{"compound": "ordered Mo1.5W1.5Pt", "space_group": "#155", "method": "HSE06", "E_f [eV atom⁻¹]": -0.02}
{"compound": "pyrite-type silicon diarsenide", "space_group": "#205", "method": "PET-OMAD-S (machine-learned potential)", "E_f [eV atom⁻¹]": -0.01, "expt.": "SiAs2 (Pbam): formation enthalpy -11.1 kJ/mol, or -0.03835 eV/atom (298 K, direct synthesis drop calorimetry)"}
{"compound": "Hf4InGaN2", "space_group": "#187", "method": "LDA", "E_f [eV atom⁻¹]": -1.35}
{"compound": "HfZrTaNb5S12", "space_group": "P1", "method": "r2SCAN", "E_f [eV atom⁻¹]": -1.33}
{"compound": "Hf2TiTe3H6", "space_group": "Cm", "method": "TM", "E_f [eV atom⁻¹]": -0.56}
{"compound": "LaTi2SnC", "space_group": "#123", "method": "HSE06", "E_f [eV atom⁻¹]": -0.40}
{"compound": "Zr5MoSi4", "space_group": "#83", "method": "r2SCAN", "E_f [eV atom⁻¹]": -0.88}
{"compound": "RbKNaTiOF5", "space_group": "Imm2", "method": "SevenNet-l3i5+D3(BJ) (machine-learned potential)", "E_f [eV atom⁻¹]": -3.14}
{"compound": "BaNa2SnS2Se2", "space_group": "#5", "method": "r2SCAN", "E_f [eV atom⁻¹]": -1.37}
{"compound": "NaLiTa2S4", "space_group": "#164", "method": "mBEEF", "E_f [eV atom⁻¹]": -1.28}
{"compound": "InAl2P3", "space_group": "#31", "method": "r²SCAN+D3(BJ)", "remark": "doubtful: it includes the strain energy of another functional's geometry", "E_f [eV atom⁻¹]": -0.59}
{"compound": "Ba2Pb2As2O", "space_group": "#139", "method": "SOGGA", "E_f [eV atom⁻¹]": -0.92}
{"compound": "Cs4AuBr3", "space_group": "#65", "method": "r2SCAN", "E_f [eV atom⁻¹]": -1.66}
{"compound": "trirubidium phosphide", "space_group": "#194", "method": "PBEsol", "E_f [eV atom⁻¹]": -0.17}
{"compound": "MoCuNi2", "space_group": "#25", "method": "MACE-MPA-0 (machine-learned potential)", "E_f [eV atom⁻¹]": 0.08}
{"compound": "InGa2AlSb4", "space_group": "#160", "method": "rVV10", "E_f [eV atom⁻¹]": -0.11}